Calculated properties

When SrClF (P4/nmm) is measured, the electronic permittivity is 2.645 (along c). Within r2SCAN, SrClF in P-62m is found to have an electronic permittivity of 2.79, a lowest optical vibration of -58 cm⁻¹ and a top vibration frequency of 295 cm⁻¹.
Within r2SCAN, NaAs4O6Br in P-31m is found to have an electronic permittivity of 3.87.
Within r2SCAN, HfZr2N4 in R-3m is found to have an electronic permittivity of 9.33.
BaBiAuO2 in Cmcm was studied in r2SCAN, where its electronic permittivity equals 6.14, its lowest optical vibration at Γ equals 30 cm⁻¹ and its highest vibration at Γ, with the longitudinal shift equals 558 cm⁻¹.
AgInGeS4 in I-4 was studied in r2SCAN, where its electronic permittivity equals 6.07, its lowest optical vibration at Γ equals 53 cm⁻¹ and its highest vibration at Γ, with the longitudinal shift equals 404 cm⁻¹.
Within r2SCAN, α-SrTa2O6 is found to have an electronic permittivity of 4.47, a lowest optical vibration at Γ of 44 cm⁻¹ and a highest vibration at Γ, with the longitudinal shift of 911 cm⁻¹.
Within r2SCAN, Sr4PtSe3 in Pm-3m is found to have an electronic permittivity of 5.71.
Within r2SCAN, Cu3NbSe4 in I-42m is found to have an electronic permittivity of 15.40.
Na2CN2 in C2/m was studied in r2SCAN, where its electronic permittivity equals 2.66.
TlBC4N4 in I4_1/a was studied in r2SCAN, where its electronic permittivity equals 2.67, its lowest optical vibration at Γ equals 39 cm⁻¹ and its highest vibration at Γ, with the longitudinal shift equals 2289 cm⁻¹.
Within r2SCAN, Cs2BiCl3F2 in Cmcm is found to have an electronic permittivity of 3.03.
YScO3 in Pnma was studied in r2SCAN, where its electronic permittivity equals 4.35, its lowest optical vibration at Γ equals 96 cm⁻¹, its highest vibration at Γ, with the longitudinal shift equals 705 cm⁻¹ and its mean frequency of the polar vibrations equals 169 cm⁻¹.
Measurements on SrF2 (Fm-3m) find an electronic permittivity of 2.08 (square of refractive index, labelled sodium D line). Within HSE06, cubic SrF2 in Fm-3m is found to have an electronic permittivity of 2.09, a lowest optical vibration of 206 cm⁻¹ and a top vibration frequency of 382 cm⁻¹.
CaZrF6 in P4_2/m was studied in PBEsol, where its electronic permittivity equals 2.56, its lowest optical vibration at Γ equals 34 cm⁻¹, its highest vibration at Γ, with the longitudinal shift equals 631 cm⁻¹ and its mean frequency of the polar vibrations equals 80 cm⁻¹.
Within r2SCAN, BiP3O9 in P2_1/c is found to have an electronic permittivity of 3.01, a lowest optical vibration at Γ of 35 cm⁻¹ and a highest vibration at Γ, with the longitudinal shift of 1322 cm⁻¹.
LiYRuH6 in F-43m was studied in r2SCAN, where its electronic permittivity equals 5.11, its lowest optical vibration at Γ equals 180 cm⁻¹, its highest vibration at Γ, with the longitudinal shift equals 1924 cm⁻¹ and its mean frequency of the polar vibrations equals 185 cm⁻¹.